First-principles data

## CdC2N2S2 (space group C2/c, No. 15)
HSE06 results
theoretical electronic band gap: 3.87 eV

## WTi2S2Te4 (space group P3m1), on the lattice of WMo2S2Te4
HSE06+D3(BJ) results
theoretical electronic band gap: 0.00 eV

## KSrCO3F (space group P-6m2, No. 187), -1% biaxial strain in the (0001) plane
GLLB-SC results
theoretical electronic band gap: 8.81 eV
measured: unstrained KSrCO3F (P-6m2): optical gap 6.36 eV (single crystal, UV transmission cut-off wavelength)

## ordered MgSe0.125Te0.875 (space group Fmm2, No. 42), -1.5% biaxial strain in the (100) plane
DD-RSH-CAM results
theoretical electronic band gap: 3.53 eV

## Be4MgTe5 (space group I-4m2)
GGA-PBEsol results
theoretical electronic band gap: 1.81 eV

## Ga4NP2Sb (space group Pm)
HSE06 results
theoretical electronic band gap: 0.00 eV

## PdCo2Pt5Ni2 (space group P2/m, No. 10)
HSE06 results
theoretical electronic band gap: 0.00 eV

## LaYSbAs (space group R3m, No. 160)
TPSS results
theoretical electronic band gap: 0.00 eV

## C34H26 (space group P-1, No. 2), at 1 GPa
rVV10 results
theoretical electronic band gap: 1.51 eV

## Mn5Ge (space group P-62m, No. 189)
OFR2 results
theoretical electronic band gap: 0.00 eV

## In3B2As4Sb (space group Cm, No. 8)
evGW@r²SCAN results
theoretical electronic band gap: 0.53 eV

## SnSi5 (space group R32)
HSE06 results
theoretical electronic band gap: 0.89 eV